Computed values

A neutral missing aluminum atom (VAl) in AlCu$_2$GaO$_4$ (P$\bar{3}$m1, trigonal) (32-atom supercell) was studied in PBEsol, where its computed largest energy gap near the Fermi level equals 1.007 eV and its computed ε(lowest unoccupied) − ε(highest occupied) equals 0.000 eV. Experimentally, undoped CuAl0.5Ga0.5O2 (alloy, R-3m) has a band gap of 2.84 eV (optical absorption). Within PBEsol, a neutral gallium-on-aluminum antisite (GaAl) (site 1 of 2) in ScGaAl$_2$Se$_6$ (R3, rhombohedral) (40-atom supercell) is found to have a computed largest energy gap near the Fermi level of 0.591 eV and a computed ε(lowest unoccupied) − ε(highest occupied) of 0.591 eV. MgZnO$_2$ (R$\bar{3}$m, rhombohedral) was studied in PBE, where its computed largest energy gap near the Fermi level equals 2.666 eV and its computed ε(lowest unoccupied) − ε(highest occupied) equals 2.666 eV. In the lab, MgZnO2 (alloy, P63mc) shows a band gap of 4.5 eV (film). Within HSE06, Ge2STe (R3m) is found to have a computed largest energy gap near the Fermi level of 0.884 eV and a computed ε(lowest unoccupied) − ε(highest occupied) of 0.884 eV.